First-principles data

CuNi2Ge2 in Pmma by DFT-PBE → cell volume per atom 13.3 Å³ per atom
PdIr in #187, 3/3 superlattice by PET-OMAD-S (machine-learned potential) → cell volume per atom 14.3 Å³ per atom
TiPtSi in F-43m by DFT (LDA) → cell volume per atom 16.4 Å³ per atom
Ag2In5Sn in #99 by DFT-r2SCAN → cell volume per atom 23.6 Å³ per atom
Mn2Co2SbAs in #115, 1/1 superlattice by DFT-PBE → cell volume per atom 15.3 Å³ per atom
lonsdaleite Ge by GFN1-xTB (tight binding) → cell volume per atom 24.4 Å³ per atom [observed: Ge (Fd-3m): volume = 22.63 Å³/atom (diffraction)]
GeSiO4 in #4 by DFT-PBEsol → cell volume per atom 14.7 Å³ per atom
HfTiCN in C2/m, 1 + 1 superlattice by DFT-PBE → cell volume per atom 11.1 Å³ per atom
Zr3CN in #148 by DFT-PBEsol → cell volume per atom 14.6 Å³ per atom
TiVSiGe in Pmmn, 1 + 1 superlattice by PET-OMat-S (machine-learned potential) → cell volume per atom 14.6 Å³ per atom
HfNbCN in #156 by r2SCAN+rVV10 → cell volume per atom 11.4 Å³ per atom
CsKSn2I6 in #123, 1/1 superlattice by BLYP → cell volume per atom 53.8 Å³ per atom
Mg2CdZnSe2S2 in #12, 2/2 superlattice by DFT-r2SCAN → cell volume per atom 19.4 Å³ per atom
In2AlGaP2As2 in #1, 2/2 superlattice by DFT (LDA) → cell volume per atom 23.8 Å³ per atom
HfTiSiGe in Pmmm, 1 + 1 superlattice by optB86b-vdW → cell volume per atom 16.8 Å³ per atom
NaCuIn2I8 in #156, 1/1 superlattice by PBE+D3(BJ) → cell volume per atom 33.0 Å³ per atom